DFT results

| compound | space group | system | experiment | method | remark | result |
|---|---|---|---|---|---|---|
| CsRb3HFBr2 | Pm | - | - | r2SCAN | - | formation energy per atom -1.79 eV/atom |
| Zr2Pt2GaSb | I-42d | +0.8% uniaxial strain along [110] | - | PBEsol | without LO-TO splitting | highest Γ-point phonon frequency 234 cm-1 |
| Zr7Mo | P4/mmm | on the lattice of Ta7Mo | - | MS-B86bl | - | density of states within about 0.2 eV of the Fermi energy 1.233 states/eV per atom |
| FeNiSi$_{2}$ | P4/mmm, No. 123 | - | - | r2SCAN | - | density of states within about 0.2 eV of the Fermi energy 0.271 states/eV per atom; Fermi-surface average of v$_{F}$ 5.936 10⁵ m/s; spin polarisation near the Fermi level -9.94 %; largest local magnetic moment (spin contribution) 1.374 μB |
| cesium hexafluoroosmate(V) | R$\bar{3}$, No. 148 | - | - | r²SCAN+SOC | - | magnetic moment 0.36 μB/atom |
| NbWMoC$_{3}$ | Cm, No. 8 | - | - | HSE06 | - | calculated band-gap energy 0.00 eV |
| TiCu2Sb | P4/mmm | - | - | PET-OMAD-S (machine-learned potential) | - | formation energy per atom -0.19 eV/atom |
| InAl$_{2}$BAs$_{4}$ | P3m1, No. 156 | - | - | PBEsol | - | G$_{VRH}$ 35.08 GPa; E$_{VRH}$ 90.63 GPa; elastic tensor component C$_{11}$ 114.2 GPa; elastic tensor component C$_{12}$ 51.50 GPa; elastic tensor component C$_{13}$ 38.15 GPa; elastic tensor component C$_{33}$ 175.3 GPa |
| Li2O | Fm-3m | +4.5% uniaxial strain along [001] | - | BEEF-vdW | - | E(ε) − E(0) 11.27 meV atom⁻¹; uniaxial stress (+ tensile, − compressive) 9.124 GPa |
| Li$_{7}$TaO$_{6}$ | R3, No. 146 | -1.5% biaxial strain in the (11-20) plane | - | PBEsol | - | E(ε) − E(0) 2.425 meV atom⁻¹; mean biaxial stress (tension positive) -2.840 GPa |
| NaCaLuH$_{6}$ | P$\bar{6}$, No. 174 | - | - | r²SCAN+SOC | - | harmonic average of the effective mass of holes over crystal directions 1.597 m_0 |
| Sc$_{2}$Co$_{3}$Ir | R$\bar{3}$m, No. 166 | - | - | HSE06 | - | lowest Γ-point phonon frequency excluding acoustic modes (imaginary reported as negative) 48.33 cm-1 |
| CdGaAlSTe$_{3}$ | P1, No. 1 | - | - | r²SCAN+D3(BJ) | - | average ε$_{∞}$ 7.068; n$_{avg}$ (long-wavelength limit, mean over directions) 2.659 |
| TiNbSi$_{4}$C$_{6}$ | Pmm2, No. 25 | - | - | r²SCAN+SOC | - | density of states within about 0.4 eV of the Fermi energy 0.199 states/eV per atom |
| Sc$_{2}$HfP$_{2}$ | Immm, No. 71 | - | - | r2SCAN | - | formation energy per atom -1.20 eV/atom |
| Lu2NO | R-3m | - | - | r2SCAN | - | crystal density 12.19 g/cc; mean distance to the closest neighbouring atom 2.331 Å; lattice constant a 3.316 Å; cell parameter along the c axis 16.31 Å; average Lu-site bond length (6 nearest neighbors) 2.348 Å |
| K$_{4}$PdPtS$_{4}$ | Cm, No. 8 | - | - | r2SCAN | - | formation energy per atom -1.10 eV/atom |
| SrMoS$_{4}$ | I4$_{1}$/a, No. 88 | - | - | PBEsol | - | harmonic average of the effective mass of holes over crystal directions 1.155 m_0; G$_{VRH}$ 10.28 GPa; E$_{VRH}$ 28.29 GPa; elastic tensor component C$_{11}$ 57.19 GPa; elastic tensor component C$_{12}$ 30.96 GPa |
| CaLa$_{2}$Cu | P4mm, No. 99 | - | - | PBEsol | - | volume per atom 28.6 Å³ per atom |
| β-tin | - | -1.2% uniaxial strain along [100] | unstrained Sn (I41/amd): volume 27.06 Å³/atom (298 K, diffraction) | HSE12s | - | volume per atom 27.2 Å³ per atom |
| KLa$_{2}$NbO$_{6}$ | C2/m, No. 12 | - | - | Hartree-Fock | - | volume per atom 16.5 Å³ per atom |
| Ta$_{9}$Sn$_{2}$Pb | C2/m, No. 12 | -3.6% biaxial strain in the (100) plane | - | HSE06 | without LO-TO splitting | highest Γ-point phonon frequency 222 cm-1 |
| BaSe | P63/mmc | - | BaSe (NaCl structure, Fm-3m): smallest direct gap 3.66 eV (2 K, at X) | r2SCAN | - | calculated minimum vertical band gap 2.357 eV |
| MnPd2Ga | Fm-3m | - | - | HSE06 | - | volume per atom 14.9 Å³ per atom |
| TaAuCu | P$\bar{6}$m2, No. 187 | - | - | HSE06 | - | calculated band-gap energy 0.00 eV |
| Co$_{2}$Pt$_{2}$IrAl | P4mm, No. 99 | - | - | r2SCAN | - | magnetic moment 0.70 μB/atom |
| W5Fe | P4/mmm | - | - | MACE-MPA-0 (machine-learned potential) | - | G$_{VRH}$ 117.7 GPa; E$_{VRH}$ 314.8 GPa; elastic tensor component C$_{11}$ 495.9 GPa; elastic tensor component C$_{12}$ 260.9 GPa; elastic tensor component C$_{13}$ 234.4 GPa; elastic tensor component C$_{33}$ 462.0 GPa |
| In$_{6}$WO$_{12}$ | R$\bar{3}$, No. 148 | +3% biaxial strain in the (0001) plane | - | LDA | - | calculated minimum vertical band gap 1.926 eV |
| YTaAs | I4/mmm, No. 139 | +1.5% biaxial strain in the (001) plane | - | PBEsol | - | calculated band-gap energy 0.00 eV |
| anatase (titanium dioxide) | - | -0.8% uniaxial strain along [001] | unstrained TiO2 (anatase, I41/amd): band gap 3.2 eV (bulk value) | r2SCAN | - | calculated band-gap energy 2.49 eV |
| YZn$_{2}$SbO$_{6}$ | R3, No. 146 | - | - | PBEsol | - | static dielectric constant 21.6 |
| Cu2CdTiS4 | I-42m | - | - | HSE06 | - | formation energy per atom -0.86 eV/atom |